First-principles data

[GGA-PBEsol] orthorhombic TiZnCu2S4 (space group Pmn21, no. 31): V/N = 18.5 A^3/atom
[MACE-MPA-0+D3(BJ) (machine-learned potential)] orthorhombic Cd3MgTe2Se2 (space group Cmm2, no. 35): shear sound speed (polycrystalline) = 1.542 km s⁻¹, θ_D^el = 164.3 K
[r2SCAN meta-GGA] tetragonal scheelite bismuth vanadate (space group I41/a, no. 88), P incorporated on the Bi sublattice (P_Bi), 1 of 4 replaced: substitution energy E_sub = 0.77 eV
[HSE03] tetragonal Ru5Hf4Y (space group P4/mmm, no. 123), (110) slab, d_slab = 6.9 Å: work function Φ = 4.26 eV
[HSE06 hybrid DFT] scheelite-type lutetium phosphate: calculated width of the largest electronic gap close to E_F = 7.829 eV, calculated energy of the lowest unoccupied state relative to the highest occupied state = 7.829 eV [lab value: LuPO4 (I41/amd): optical gap 8.6 eV (host exciton creation energy)]
[MACE-MPA-0 (machine-learned potential)] SnPb3O8 (space group Pm): V/N = 13.5 A^3/atom
[HSE06 hybrid DFT] tetragonal Ni4Pd3Co (space group I4/mmm, no. 139), (100) slab, d_slab = 5.5 Å: calculated band gap = 0.00 eV
[r2SCAN meta-GGA] hexagonal Al3RhNb2 (space group P63/mmc, no. 194): second-order elastic constant C44 = 107.4 GPa, Poisson's ratio (Voigt–Reuss–Hill average) = 0.256, longitudinal sound speed in the polycrystalline material = 6.850 km s⁻¹, shear sound speed (polycrystalline) = 3.924 km s⁻¹, θ_D^el = 521.5 K
[HISS] monoclinic SO3 (sulfur trioxide) (space group P21/c, no. 14), B incorporated on the S sublattice (B_S), 1 of 8 replaced: calculated width of the largest electronic gap close to E_F = 3.765 eV, calculated energy of the lowest unoccupied state relative to the highest occupied state = 3.584 eV, net magnetic moment of the simulation cell (spin only) = 3 μ_B, maximum local spin moment = 1.121 μ_B
[r2SCAN meta-GGA] Nb2VMo (space group Fm-3m): cell parameter a = 6.375 Å
[CHGNet 0.3.0 (machine-learned potential)] BaZrO3 (space group I4/mcm) (remark: doubtful): B_0 = 152 GPa
[PET-OMat-S (machine-learned potential)] orthorhombic InLa2Ge (space group Amm2, no. 38), (010) slab, d_slab = 13.9 Å: surface energy σ = 0.88 J/m^2
[optB88-vdW] YZrSb (space group I4/mmm), Bi substituting for Sb, 1 in 10 (remark: doubtful: it includes the strain energy of another functional's geometry): substitution energy E_sub = 0.79 eV
[HSE06+D3(BJ)] hexagonal SnSSe (space group P63mc, no. 186), Ga incorporated on the Sn sublattice (Ga_Sn), 1 of 8 replaced (remark: doubtful): net magnetic moment of the simulation cell (spin only) = 1 μ_B, maximum local spin moment = 0.218 μ_B
[HSE06 hybrid DFT] tetragonal GaPt8 (space group I4/mmm, no. 139), (110) slab, d_slab = 11.7 Å: density of electronic states g(E) within roughly 0.2 eV on either side of the Fermi level = 0.702 states/eV per atom
[BEEF-vdW] Y4Zn3Sn (space group R-3m): density of electronic states g(E) within roughly 0.4 eV on either side of the Fermi level = 0.706 states/eV per atom
[PET-OMat-S (machine-learned potential)] trigonal SnIn4Ag3 (space group P3m1, no. 156), Sb incorporated on the Sn sublattice (Sb_Sn), 1 of 4 replaced (remark: doubtful: it relaxed to a cell whose proportions differ from the given one's by over 8%): substitution energy E_sub = 0.14 eV
[r2SCAN meta-GGA] cubic V3Zr3C (space group Fd-3m, no. 227), Si incorporated on the C sublattice (Si_C), 1 of 4 replaced: cell parameter a = 12.38 Å, ⟨d_NN⟩ (dopant site, 6-fold coordination) = 2.568 Å, per-atom volume change ΔV/V_0 = 4.158 %
[r2SCAN+SOC] Ti3Sn (space group Pm-3m), La substituting for Ti, 1 in 24: density of electronic states g(E) within roughly 0.4 eV on either side of the Fermi level = 1.297 states/eV per atom
[HSE06 hybrid DFT] orthorhombic KTaO3 (potassium tantalate) (space group Cmmm, no. 65), neutral H at an interstitial site (H_i), 30 atoms/cell: calculated width of the largest electronic gap close to E_F = 3.683 eV, calculated energy of the lowest unoccupied state relative to the highest occupied state = 0.000 eV [lab value: undoped KTaO3 (Pm-3m): band gap 3.4 eV]
[B3LYP] CuPbAsS3 (space group Pmn21), neutral As vacancy (site 2 of 2), 24-atom cell (remark: doubtful: the moment doesn't fit the electron count, so bands are partly filled on this k-mesh): calculated width of the largest electronic gap close to E_F = 1.252 eV, calculated energy of the lowest unoccupied state relative to the highest occupied state = 0.000 eV, net magnetic moment of the simulation cell (spin only) = 2 μ_B, maximum local spin moment = 0.416 μ_B [lab value: undoped CuPbAsS3 (Pmn21): band gap 1.33 eV (295 K)]
[HSE06 hybrid DFT] tetragonal AuNbHf (space group P4/nmm, no. 129), (100) slab, d_slab = 3.4 Å (remark: doubtful: it includes the strain energy of another functional's geometry): surface energy σ = 2.10 J/m^2
[r2SCAN+D3(BJ)-ATM] monoclinic WTa10 (space group C2/m, no. 12), (001) slab, d_slab = 6.2 Å (remark: doubtful: it includes the strain energy of another functional's geometry): surface energy σ = 3.29 J/m^2
[HSE06 hybrid DFT] MgNi3 (space group P-4m2), neutral Ni vacancy (16-fold site), 24-atom cell, Mg-rich (remark: doubtful: it includes the strain energy of another functional's geometry): energy of formation = 0.93 eV
[HSE06 hybrid DFT] rhombohedral Ga2InLa4 (space group R-3m, no. 166), (10-11) slab, d_slab = 8.9 Å: work function Φ = 2.86 eV
[DFT-LDA] orthorhombic HfNiAs2 (space group Pnma, no. 62), (001) slab, d_slab = 6.5 Å: work function Φ = 5.15 eV
[r2SCAN meta-GGA] Nb3Rh (space group Pm-3n), As substituting for Rh, 1 in 8: density of electronic states g(E) within roughly 0.4 eV on either side of the Fermi level = 0.802 states/eV per atom
[r2SCAN meta-GGA] PtIn6 (space group P4/mmm): cell parameter a = 4.553 Å, c-axis lattice parameter = 8.274 Å
[HSE12] tetragonal AgSc3Mg2 (space group P4/mmm, no. 123), neutral vacant Mg site (Va_Mg), 24 atoms/cell: density of electronic states g(E) within roughly 0.4 eV on either side of the Fermi level = 0.624 states/eV per atom
[GAM] tetragonal In5Ag (space group I4/mcm, no. 140): density of electronic states g(E) within roughly 0.4 eV on either side of the Fermi level = 0.379 states/eV per atom
[r2SCAN+rVV10] BaBi2O6 (space group Fddd): electron effective mass m* = 0.44 m₀
[r2SCAN meta-GGA] tetragonal Zn5Cu4Rh (space group P4/mmm, no. 123), (101) slab, d_slab = 11.6 Å: mean distance to the closest neighbouring atom = 2.495 Å, slab thickness d between the centres of the outermost atoms = 10.97 Å, shortest nearest-neighbor distance = 2.399 Å